Simulation summary

compound	space group	case	functional	volume [Å³ per atom]	lab value
LaBiAl2O6	R32	-	DFT (PBE)	11.1	-
NbZr₂Hf₂N₅	No. 8	-	PET-OMat-S (machine-learned potential)	11.7	-
SnZrCa₂O₆	No. 123	at 5 GPa	DFT (PBE)	13.3	-
WMo3S4Te4	Pm	+1.5% biaxial strain in the (001) plane	PBE+D3(BJ)	21.0	-
InAlGa₂As₂Bi₂	No. 6	-	PET-OMat-S+D3(BJ) (machine-learned potential)	28.7	-
Lu	P63/mmc	-	DFT (PBEsol)	27.5	volume = 29.50 Å³/atom (diffraction)
simple cubic Bi	No. 221	-	DFT (PBEsol)	33.4	Bi (R-3m): volume = 35.38 Å³/atom (diffraction)
Fe₂Rb₂Cs₄O₅	No. 12	-	PBE+U	25.6	-
Sn₅GeSi₁₀	No. 3	+2% biaxial strain in the (100) plane	DFT (PBEsol)	24.8	-
Ge2SeTe	Cm	Cm order with 56% unlike pairs	PET-OMat-S (machine-learned potential)	26.3	-
rock-salt MgS	-	-	DFT (LDA)	16.9	volume = 17.61 Å³/atom (diffraction)
MgBa₃Si₈	No. 65	-	SevenNet-l3i5 (machine-learned potential)	24.5	-